- cubic Li3TaTe4 (#215): rSCAN average volume per atom 36.9 Å³/atom
- Ta8AlGaGe2 (P422): DFT-r2SCAN average volume per atom 16.8 Å³/atom
- w-AlN, under biaxial strain of -1.5% in the (11-20) plane: DFT-r2SCAN average volume per atom 10.2 Å³/atom; vs lab value: unstrained AlN (P63mc): volume 10.43 Å³/atom (diffraction)
- zinc-blende InP (#216): DFT-PBEsol average volume per atom 25.4 Å³/atom; vs lab value: volume 25.41 Å³/atom (diffraction)
- tetragonal MoRh2Al (#123): DFT-PBEsol average volume per atom 13.7 Å³/atom
- hawleyite (CdS), uniaxial strain ε = -2% along [001]: PET-OMAD-S (machine-learned potential) average volume per atom 24.7 Å³/atom; vs lab value: unstrained CdS (F-43m): volume 24.81 Å³/atom (diffraction)
- rhombohedral YSc3O6 (#148): DFT-PBEsol average volume per atom 13.0 Å³/atom
- tetragonal ordered In0.75Ga0.25Sb (#115): DFT-r2SCAN average volume per atom 33.6 Å³/atom
- AlGa3Sb2Bi2 (Fmm2): MS0 average volume per atom 30.5 Å³/atom
- orthorhombic ordered Ge0.75Si0.25O2 (#47): PET-OMAD-S (machine-learned potential) average volume per atom 9.0 Å³/atom
- tetragonal CsRbMg2Sb2 (#99): vdW-DF-cx average volume per atom 34.9 Å³/atom
- trigonal YScAg2Ge2 (#156): HSE12s+SOC average volume per atom 20.0 Å³/atom